* TiNiPt6 in P4/mmm: r2SCAN meta-GGA average volume per atom 14.7 Å^3/atom
* BaVN3 in P21/m: r2SCAN meta-GGA average volume per atom 15.2 Å^3/atom
* Cs6Au2ClF3 in C2/m: r2SCAN+rVV10 average volume per atom 32.5 Å^3/atom
* K6PdAs2 in R-3m: r2SCAN+rVV10 average volume per atom 31.4 Å^3/atom
* PuOs4P12 in Im-3: r2SCAN meta-GGA average volume per atom 15.5 Å^3/atom
* Ag3PtF7 in Cm: r2SCAN meta-GGA average volume per atom 14.5 Å^3/atom
* LaSc5Al3 in P63/mcm: r2SCAN meta-GGA average volume per atom 22.7 Å^3/atom
* C5H4NBr3 in C2/m: r2SCAN+rVV10 average volume per atom 15.6 Å^3/atom [experimental value: volume = 15.90 Å³/atom (133 K, diffraction)]